With revTPSS, we obtain for ZrSe5 (space group Cmcm) (remark: doubtful: it includes the strain energy of another functional's geometry) a formation enthalpy of -0.76 eV per atom.
Calculations on Ag7Pt (space group Fm-3m, No. 225) with LDA+SOC yield a density of states within about 0.2 eV of the Fermi energy of 0.244 states/eV per atom.
Calculations on ZrCoBi (space group F-43m, No. 216) (-1% uniaxial strain along [110]) with HSE yield a theoretical bandgap of 1.26 eV.
With r²SCAN+D3(BJ), we obtain for SrTeSO6 (space group R3, No. 146) a formation enthalpy of -1.50 eV per atom.
With GGA-PBEsol, we obtain for MnRhPtZn (space group F-43m, No. 216) a K0 of 204 GPa.
Calculations on BeZnTe2 (space group Pmn21) with rev-vdW-DF2 (remark: doubtful: it includes the strain energy of another functional's geometry) yield a formation enthalpy of -0.39 eV per atom.
With rVV10, we obtain for Hf2TiS5Se (space group Cm, No. 8) a formation enthalpy of -1.54 eV per atom.
With GGA-PBEsol, we obtain for Pt3S2 (space group R32, No. 155) (remark: without LO-TO splitting) a maximum zone-center phonon frequency (no LO-TO splitting) of 302 cm-1.
Calculations on NbAg4 (space group I4/m) (-2% biaxial strain in the (001) plane) with GGA-PBEsol yield a minimum optical phonon frequency ω_min at the Γ point (imaginary modes negative) of 120.0 cm-1.
With MGGAC, we obtain for Mg2SnGeAs4 (space group I-4, No. 82) a theoretical bandgap of 1.96 eV.
Calculations on FeCo2Zn (space group Fm-3m, No. 225) with GGA-PBEsol yield a mean atomic volume of 11.0 Å^3/atom.
With GGA-PBEsol, we obtain for TiMoGeC3 (space group P3m1, No. 156) (+1.6% biaxial strain in the (0001) plane) a mean atomic volume of 12.7 Å^3/atom.
Calculations on FeAu2Rh (space group I-4m2, No. 119) (at 4 GPa) with GGA-PBEsol (remark: without LO-TO splitting) yield a maximum zone-center phonon frequency (no LO-TO splitting) of 198 cm-1.
With PET-OMAD-S (machine-learned potential), we obtain for GaAl2PN2 (space group P3m1) a K0 of 138 GPa.
With PET-OMAD-S (machine-learned potential), we obtain for SrCaAuSb (space group F-43m) a minimum optical phonon frequency ω_min at the Γ point (imaginary modes negative) of 44.69 cm-1.
Calculations on RbTlAu2I4 (space group I222, No. 23) with r²SCAN yield a mean atomic volume of 40.8 Å^3/atom.
Calculations on LaNiO4 (space group P-1) (-2% uniaxial strain along [001]) with HISS yield a mean atomic volume of 12.7 Å^3/atom.
Calculations on La2PTe (space group P4/mmm, No. 123) (on the lattice of La2AsTe) with r²SCAN yield a density of states within about 0.2 eV of the Fermi energy of 0.400 states/eV per atom, an average vF of 6.592 10⁵ m/s, an orientationally averaged unscreened plasma frequency of 3.963 eV, an ab-plane unscreened plasma frequency of 4.010 eV, a c-axis unscreened plasma energy of 3.866 eV and a (ρλ)_avg over directions of 21.93 10⁻¹⁶ Ω m².
Calculations on Al4NP3 (space group Amm2, No. 38) (+0.75% biaxial strain in the (001) plane) with HSE yield a theoretical minimum direct band gap of 0.333 eV.
Calculations on zinc indium selenide (space group P-42m, No. 111) (+2% biaxial strain in the (001) plane, other dimensions held) with GGA-PBEsol (remark: without LO-TO splitting) yield a maximum zone-center phonon frequency (no LO-TO splitting) of 202 cm-1.
With HISS+SOC, we obtain for zircon-type yttrium vanadate a mean atomic volume of 13.1 Å^3/atom. As measured, it has a volume of 13.28 Å³/atom (diffraction).
With r²SCAN, we obtain for Co6Zn3Sn2Pb (space group Immm, No. 71) a formation enthalpy of 0.20 eV per atom.
Calculations on Mg2Sc6C (space group Fm-3m) with HSE yield a minimum optical phonon frequency ω_min at the Γ point (imaginary modes negative) of 42.79 cm-1.
Calculations on HfZr2Ag (space group Cmmm, No. 65) with WC yield a density of states within about 0.4 eV of the Fermi energy of 0.875 states/eV per atom.